DFT results

RbYS2 (rubidium yttrium sulfide) [No. 164] / PET-OMAD-S (machine-learned potential) / mean atomic volume 26.7 Å3/atom; vs lab value: RbYS2 (R-3m): volume 26.95 Å³/atom (302 K, diffraction)
Ta-W-Mo compound TaWMo3 [No. 107] / EAM (force field) / mean atomic volume 16.1 Å3/atom
Mg-Hf-Ti compound MgHf2Ti [No. 123] / MACE-MPA-0 (machine-learned potential) / mean atomic volume 21.0 Å3/atom
RbNCO [No. 160] / WC / mean atomic volume 22.9 Å3/atom
HfWVN3 [Imm2] / DFT-HSE06 / mean atomic volume 10.5 Å3/atom
La-Zn-In-Al compound La2Zn3InAl4 [No. 38] / DFT-HSE06 / mean atomic volume 21.0 Å3/atom
scandium(III) selenide [No. 11] / r²SCAN+D3(BJ)-ATM / mean atomic volume 24.3 Å3/atom
InGa5BSb7 [No. 160] / DFT-r2SCAN / mean atomic volume 28.2 Å3/atom
SnPt2S2Se4 [No. 12] / rVV10 / mean atomic volume 22.5 Å3/atom
Ca2HfS4 [I4/mmm] / DFT-PBEsol / mean atomic volume 23.8 Å3/atom
copper germanium sulfide [No. 44] / DFT (LDA) / mean atomic volume 17.5 Å3/atom
Ta-Nb-Mo compound TaNb2Mo5 [No. 139] / HISS / mean atomic volume 16.1 Å3/atom
Ti-V-Ru compound TiV2Ru [No. 216], under 6 GPa pressure / DFT-r2SCAN / mean atomic volume 13.4 Å3/atom
Ti-Pd-Au compound Ti2PdAu [No. 225] / HSE12s / mean atomic volume 16.4 Å3/atom
zirconium trisulfide [No. 11], (001) in-plane biaxial strain of -1.2% / r²SCAN+D3(BJ) / mean atomic volume 20.4 Å3/atom
HfSe2 [Pca21] / DFT (LDA) / mean atomic volume 21.8 Å3/atom
Ir4NiSi2 (iridium nickel silicide) [No. 166], (0001) in-plane biaxial strain of +4.5% / DFT-HSE06 / mean atomic volume 14.2 Å3/atom
InGa2P2Sb [Cm] / DFT-PBEsol (remark: doubtful: it relaxed to a cell whose proportions differ from the given one's by over 8%) / mean atomic volume 24.3 Å3/atom
manganese thiogallate [No. 164] / r²SCAN+rVV10 (remark: not the ground state) / mean atomic volume 20.6 Å3/atom; vs lab value: MnGa2S4 (C2/c): volume 20.77 Å³/atom (diffraction)
SrCaMgN6C6O6 [No. 146] / r²SCAN+D3(BJ)-ATM / mean atomic volume 10.2 Å3/atom
SnGe3S8 [P1] / DFT-HSE06 / mean atomic volume 26.7 Å3/atom
La2Ni8PtSi (lanthanum nickel platinum silicide) [No. 71] / DFT-r2SCAN / mean atomic volume 14.5 Å3/atom
TaPtCuZn [F-43m] / DFT-PBEsol / mean atomic volume 14.5 Å3/atom
Sn13C (tin carbide) [No. 119] / DFT-r2SCAN / mean atomic volume 32.2 Å3/atom